| Crystal | Space group | System | Method | Remark | Result | measured |
|---|---|---|---|---|---|---|
| W$_{5}$Ta | P4/mmm | (001)-plane biaxial strain: +2% | PBEsol | - | DOS near E$_{F}$ (about ±0.2 eV) 0.391 states/eV per atom; total energy per atom referenced to zero strain 19.98 meV atom⁻¹; mean in-plane normal stress in the tension-positive convention 9.951 GPa | - |
| Ga$_{3}$InN$_{2}$As$_{2}$ | Pm | - | MACE-MPA-0 (machine-learned potential) | without LO-TO splitting | highest phonon wavenumber at q = 0 (without LO–TO splitting) 438 cm^-1 | - |
| Ni8AuInSn2 | P3m1 | at 16 GPa | r2SCAN | - | DOS near E$_{F}$ (about ±0.4 eV) 0.696 states/eV per atom | - |
| Ge$_{2}$SiC | R3m | - | OFR2 | - | cell volume per atom 16.1 Å³ per atom | - |
| CdAl$_{4}$Sb$_{4}$Se | R3m | - | HSE06 | - | calculated E$_{g}$ 1.56 eV | - |
| ordered PtSi$_{0.25}$Ge$_{0.75}$ | Pmm2 | keeping the Sn$_{4}$SiGe$_{3}$ lattice | r2SCAN | - | calculated E$_{g}$ 0.00 eV | - |
| BeAg2SnS4 (beryllium silver tin sulfide) | No. 121 | - | HSE06 | doubtful: it includes the strain energy of another functional's geometry | formation energy from the elements -0.49 eV atom⁻¹ | - |
| NaCl-type InAs | - | - | r²SCAN-L | - | cell volume per atom 23.3 Å³ per atom | InAs (F-43m): volume 27.79 Å³/atom (diffraction) |